Within HSE, the (10-10) face of RhCo [P-3m1, #164] (6.8 Å thick film) is found to have a computed Eg of 0.00 eV.
Within revTPSS, SrGa4O7 [C2/c, #15] (remark: doubtful: it includes the strain energy of another functional's geometry) is found to have an E_f of -2.08 eV/atom.
The (11-20) face of ordered KPbAs0.5Sb0.5 [P3m1, #156] (6.6 Å thick film) was studied in HISS, where its computed minimum vertical band gap equals 0.817 eV.
The (11-20) face of MnPtGe [P-6m2, #187] (6.4 Å thick film) was studied in PBEsol+DMFT, where its largest lasting magnetic moment of any d shell in the paramagnetic regime equals 3.931 Bohr magnetons and its largest unscreened (instantaneous) d-shell local moment equals 4.030 Bohr magnetons.
Within r2SCAN+rVV10, a freestanding sheet of 14H-lead iodide [P3m1, #156] (2L) is found to have a nearest-neighbor distance averaged over all atoms of 3.237 angstrom, a geometric thickness (center to center of the outermost atoms) of 10.84 angstrom and an average spacing between neighboring layers of 7.070 angstrom.
Within r²SCAN, a (010)-oriented film of Ag3MnF7 (around 11 Å in thickness, indices relative to the ordered structure's axes) is found to have a maximum local spin moment of 2.595 Bohr magnetons.
Within MS1, a Cd_Al center in Mo3Al2C [P4132, #213] (1-in-8 replacement) (remark: doubtful: it includes the strain energy of another functional's geometry) is found to have a substitutional energy of 0.91 eV.
Within HSE, the (1 0 0) face of LaYBi [P4/nmm, #129] (9.2 Å thick film) is found to have a computed Eg of 0.00 eV.
The (010) surface of CuZn3Ga [Cmcm] (5.7 Å film) was studied in optPBE-vdW, where its E_vac − EF equals 4.21 eV.
Within DFT-LDA, a S_i (q = 0) center in Sb6S2Te7 [P-1, #2] (30-atom supercell, elemental reference states) is found to have an E_form of 0.95 eV.
Within r2SCAN+D3(BJ), a Se_S (q = 0) center (site 2 of 3) in Zn7S6Se [Imm2, #44] (cell size N_atoms = 28) is found to have a computed largest spacing between adjacent energy levels near the Fermi level of 2.492 eV and a computed energy gap between occupied and unoccupied states of 2.492 eV.
The (1 0 0) face of SrMg2O3 [Immm, #71] (8.3 Å thick film) was studied in MACE-MPA-0 (machine-learned potential), where its γ_surf equals 1.31 J m-2.
ordered Hf0.5Zr0.5Pd6In [I4/mmm, #139] was studied in AM05, where its computed Eg equals 0.00 eV.
A V_Cl (q = 0) center in aluminum chloride [R-3, #148] (supercell size: 32 atoms, chemical potential limit: Al-rich) was studied in r2SCAN+rVV10, where its E_form equals 1.91 eV.
Within EAM (force field), Pd5Au7 [C2/m, #12] (remark: without LO-TO splitting) is found to have a highest Γ-point phonon frequency of 161 cm⁻¹.
In7GeN6As2 [P1] (middle pair) was studied in SevenNet-0 (machine-learned potential), where its E_int of the pair (< 0 for attraction) equals -0.190 eV.
Within GGA-PBEsol, As substituting for Te (site 2 of 2) in Pb4SnSe2Te3 [C2/m] (1 in 9) is found to have a substitutional energy of 1.06 eV.
RbAgF2 [R-3m] was studied in GGA-PBEsol, where its computed Eg equals 2.74 eV.
Within GGA-PBEsol, an Al_Ga center (site 1 of 3) in Sr2Pt3AuGa4 [C222, #21] (1-in-12 replacement) is found to have a substitutional energy of -0.24 eV.
A (101)-oriented film of Sc2ZrGa2 (slab thickness of about 12 Å, indexed in the ordered cell, Ga atoms nearest the surface replaced with Sn) was studied in GGA-PBEsol, where its E_vac − EF equals 3.54 eV.
Within HSE, Br substituting for O (site 1 of 3) in CdZn3O4 [Pmn21] (1 in 16) is found to have a computed largest spacing between adjacent energy levels near the Fermi level of 1.790 eV and a computed energy gap between occupied and unoccupied states of 0.000 eV. Measurements on CdZn3O4 (alloy, P63mc) find a band gap of 2.46 eV (film, near-band-edge luminescence).
Within GGA-PBEsol, the (1 0 0) face of TlNbOF4 [C2, #5] (13.9 Å thick film) is found to have a VBM depth below vacuum of 7.99 eV.
Within GGA-PBEsol, a (11-20)-oriented film of Ta3TiC4 (thickness ≈ 8 Å, indexed as {110} in the underlying cubic cell, V substituted for the outermost Ta) is found to have a nearest-neighbor distance averaged over all atoms of 2.046 angstrom, a geometric thickness (center to center of the outermost atoms) of 6.173 angstrom and a nearest-neighbour distance from a substitution site to the rest of the slab of 1.924 angstrom.
Within SevenNet-l3i5 (machine-learned potential), Br substituting for Se in Ge4SeTe3 [Pm] (1 in 4) is found to have a substitutional energy of 0.06 eV.
Within GGA-PBEsol, Fe8Ir [I4/mmm, #139] (remark: without LO-TO splitting) is found to have a highest Γ-point phonon frequency of 342 cm⁻¹.
Sb substituting for Te in CsRbTe [P4/nmm] (1 in 8) was studied in r²SCAN (remark: doubtful: the run may have ended in a false, metastable or unconverged electronic or spin state), where its unit cell dimension a equals 6.193 angstrom, its lattice parameter c equals 8.823 angstrom and its mean distance between the dopant and its 8 nearest neighbours equals 3.847 angstrom.
Within GGA-PBEsol, Sr4Mn3ReSi4 [I-42m] is found to have an E_f of -0.29 eV/atom.
The (0 0 1) face of MgB2C2 [Pnnm, #58] (8.3 Å thick film) was studied in GGA-PBEsol, where its VBM depth below vacuum equals 5.14 eV.
Within DFT-LDA, the (0 0 1) face of Ba2IrO4 [I4/mmm, #139] (13.2 Å thick film) is found to have an E_vac − EF of 2.43 eV.
Mo7WCr [Fmm2, #42] was studied in r2SCAN+rVV10, where its E_f equals 0.06 eV/atom.
Ra2AsI [R-3m, #166] was studied in r²SCAN, where its computed largest spacing between adjacent energy levels near the Fermi level equals 1.572 eV and its computed energy gap between occupied and unoccupied states equals 1.572 eV.
An Al_Sc (q = 0) center in ScPt6Al [P4/mmm, #123] (cell size N_atoms = 32) was studied in r²SCAN, where its density of states within about 0.4 eV of the Fermi energy equals 0.547 states/eV per atom.